Task: estimate the DFT (r2SCAN) result for NaLiAg$_2$O$_2$ (space group Ibam).
Answer: mean atomic volume 13.6 Å3/atom

Q: What does hybrid DFT (HSE06) give for RuOs3Si4 (space group R3)?
A: The calculated band gap E$_g$ is 1.00 eV.

In the lab, Cs2S2 (Immm) shows a volume of 43.97 Å³/atom (diffraction).
Task: estimate the r²SCAN+rVV10 result for dicesium disulfide (Cs$_2$S$_2$) (space group Pbam).
Answer: mean atomic volume 33.7 Å3/atom

Experimentally, LiCl (Fm-3m) has a band gap of 9.4 eV.
Q: What does hybrid DFT (HSE06) give for lithium chloride (LiCl) (space group Pm$\bar{3}$m)?
A: The calculated band gap E$_g$ is 5.75 eV.

Task: estimate the DFT (r2SCAN) result for LaRuIrBe$_2$ (space group I$\bar{4}$m2).
Answer: formation energy from the elements -0.46 eV/atom

Q: What does DFT (r2SCAN) give for NeIr$_4$P$_{12}$ (space group Im$\bar{3}$)?
A: The density ρ is 7.37 g/cm^3, the E$_{hull}$ (compound itself excluded from the hull) is 14 meV atom⁻¹ and the cohesion energy is 4.76 eV/atom.

Task: estimate the r²SCAN+rVV10 result for Y2Tl2N (space group P-3m1).
Answer: density ρ 9.17 g/cm^3, E$_{hull}$ (compound itself excluded from the hull) 109 meV atom⁻¹, cohesion energy 4.59 eV/atom and DOS at E$_F$ 0.36 per eV per atom

Task: estimate the DFT (r2SCAN) result for Rb$_6$ZnS$_4$ (space group P6$_3$mc).
Answer: electronic contribution to the dielectric constant from r2SCAN 3.49

Task: estimate the DFT (r2SCAN) result for Ca3PbH4 (space group P4/mmm).
Answer: formation energy from the elements -0.68 eV/atom

Q: What does DFT (PBEsol) give for LaAcI$_2$ (space group P$\bar{3}$m1)?
A: The intrinsic resistivity at 300 K is 25.2 uOhm cm.

Q: What does r²SCAN+rVV10, averaged at 300 K give for RbAg2CuTe2 (space group C2/m)?
A: The average effective mass of holes is 0.47 m₀.

Task: estimate the r²SCAN with independent particles and HSE06's gap, where absorption reaches 1 per μm result for Na$_4$ZnPBr$_3$ (space group P6$_3$/mmc) (gap: HSE06, wavelength: 589, thickness: 500).
Answer: photon energy at which the absorption coefficient reaches 1 μm⁻¹ 2.31 eV

Q: What does DFT (r2SCAN) give for Li$_5$Cu$_2$Si$_2$ (space group P$\bar{3}$m1)?
A: The density ρ is 3.01 g/cm^3, the E$_{hull}$ (compound itself excluded from the hull) is -19 meV atom⁻¹, the cohesion energy is 3.06 eV/atom and the DOS at E$_F$ is 0.13 per eV per atom.

Q: What does r²SCAN, of the electrons alone, at long wavelengths give for Fe2P-type barium iodide?
A: The birefringence is 0.031 and the refractive index n is 2.035.

Q: What does DFT (PBEsol) give for Sc$_2$Sn$_7$ (space group I$\bar{4}$m2)?
A: The formation energy from the elements is -0.35 eV/atom.

Q: What does r²SCAN+rVV10 give for TlPd$_3$O$_4$ (space group Fm$\bar{3}$m)?
A: The formation energy from the elements is -0.76 eV/atom.

Q: What does r²SCAN+rVV10 give for ThSiI (space group P$\bar{3}$m1)?
A: The mean atomic volume is 29.5 Å3/atom.

In the lab, TbSe (Fm-3m) shows a volume of 23.65 Å³/atom (diffraction).
Task: estimate the PBEsol, at 300 K with vibrations result for rock-salt terbium monoselenide (space group Fm$\bar{3}$m).
Answer: PBEsol volume at 300 K including vibrational effects 23.44 Å3/atom

Task: estimate the G0W0 with spin-orbit coupling result for K$_2$TlAsS$_3$ (space group P2$_1$3).
Answer: calculated band gap E$_g$ 3.60 eV

Experiment gives AlN (P63mc) a volume of 10.43 Å³/atom (diffraction).
Task: estimate the hybrid DFT (HSE06) result for aluminum nitride (AlN).
Answer: mean atomic volume 10.4 Å3/atom

Task: estimate the a calculation of effective masses (r²SCAN on HSE06's structure, without spin-orbit coupling) result for YSnSbO$_6$ (space group P312).
Answer: average effective mass of holes 5.77 m₀, m*$_{DOS}$,e 0.40 m₀, m*$_e$ along the lightest axis 0.38 m₀, largest principal value of the conduction-band effective mass tensor 0.47 m₀, energy of the next band above the CBM at the same k-point, relative to the CBM 3.19 eV and density of states effective mass of holes m$_{dh}$ 14.27 m₀

Task: estimate the DFT (r2SCAN) result for Ti2NbCu (space group Fm-3m).
Answer: magnetization M 0.00 μB/atom

Q: What does DFT (r2SCAN) give for Be$_3$Pt$_2$Se$_5$ (space group I$\bar{4}$m2)?
A: The magnetization M is 0.00 μB/atom.

Task: estimate the DFT (r2SCAN) result for SrPt2P2 (space group I4/mmm).
Answer: calculated band gap E$_g$ 0.00 eV

Q: What does DFT (r2SCAN) give for tetragonal sodium thioantimonate?
A: The calculated band gap E$_g$ is 2.43 eV.

Task: estimate the DFT (r2SCAN) result for Ca$_3$Y$_5$P$_4$ (space group R$\bar{3}$m) (remark: the magnetic order is undecided).
Answer: magnetization M 0.03 μB/atom

In experiments on OsTe2 (Pa-3), the volume is 21.81 Å³/atom (diffraction).
Task: estimate the r²SCAN+rVV10 result for marcasite-type osmium ditelluride.
Answer: mean atomic volume 23.0 Å3/atom

Experimentally, LiAlSe2 (Pna21) has a band gap of 3.6 eV (powder, optical band gap).
Q: What does hybrid DFT (HSE06) give for tetragonal lithium aluminum selenide (space group I-42d, #122)?
A: The calculated smallest direct gap is 4.00 eV, the density ρ is 3.41 g/cm^3 and the E$_{hull}$ (compound itself excluded from the hull) is -91 meV atom⁻¹.

Task: estimate the DFT (r2SCAN) result for YGaGe (space group P3m1).
Answer: mean atomic volume 21.1 Å3/atom

Q: What does G0W0@r²SCAN give for hexagonal KZn(CO3)F (space group P-6c2)?
A: The G0W0-corrected r2SCAN minimum direct band gap is 7.77 eV and the difference between the direct and fundamental band gaps (G0W0 from r2SCAN) is 0.00 eV.

Task: estimate the DFT (r2SCAN) result for LiSmP$_4$O$_{12}$ (space group C2/c).
Answer: density ρ 3.48 g/cm^3 and E$_{hull}$ (compound itself excluded from the hull) -21 meV atom⁻¹

As measured, CuAlO2 (delafossite, R-3m) has a density of 5.06 g/cm³.
Q: What does hybrid DFT (HSE06) give for 2H-CuAlO2 (space group P63/mmc)?
A: The calculated smallest direct gap is 3.94 eV and the density ρ is 5.11 g/cm^3.